Computed values

- Na2Cd3Te4 in P-43m, No. 215: PET-OMat-S (machine-learned potential) (remark: without LO-TO splitting) maximum zone-center phonon frequency (no LO-TO splitting) 212 cm-1
- half-Heusler ZrCoBi: PET-OMat-S (machine-learned potential) (remark: without LO-TO splitting) maximum zone-center phonon frequency (no LO-TO splitting) 211 cm-1
- ordered Ba0.5Sr0.5ZrO3 in Pmm2, No. 25: PBEsol (remark: without LO-TO splitting) maximum zone-center phonon frequency (no LO-TO splitting) 752 cm-1
- greenockite (CdS), +1% biaxial strain in the (10-10) plane: PBEsol (remark: without LO-TO splitting) maximum zone-center phonon frequency (no LO-TO splitting) 292 cm-1 [lab value: CdS (F-43m): highest zone-centre phonon 246 cm⁻¹ (film, 4.1 nm, 100 K, in situ resonant Raman)]
- Zn3PAs in Cmme: PET-MAD-S 1.6 (machine-learned potential) (remark: without LO-TO splitting) maximum zone-center phonon frequency (no LO-TO splitting) 303 cm-1
- HgTe in F-43m, No. 216, -0.8% uniaxial strain along [110]: LDA (remark: without LO-TO splitting) maximum zone-center phonon frequency (no LO-TO splitting) 120 cm-1 [lab value: HgTe (zinc blende, F-43m): highest zone-centre phonon 116 cm⁻¹ (film, 1.5 K, resonant Raman scattering)]
- Ag2NiSn in Pm, No. 6: PET-OMat-S (machine-learned potential) (remark: without LO-TO splitting) maximum zone-center phonon frequency (no LO-TO splitting) 191 cm-1
- CoNi2SO6 in R3, No. 146: SevenNet-l3i5 (machine-learned potential) (remark: without LO-TO splitting) maximum zone-center phonon frequency (no LO-TO splitting) 819 cm-1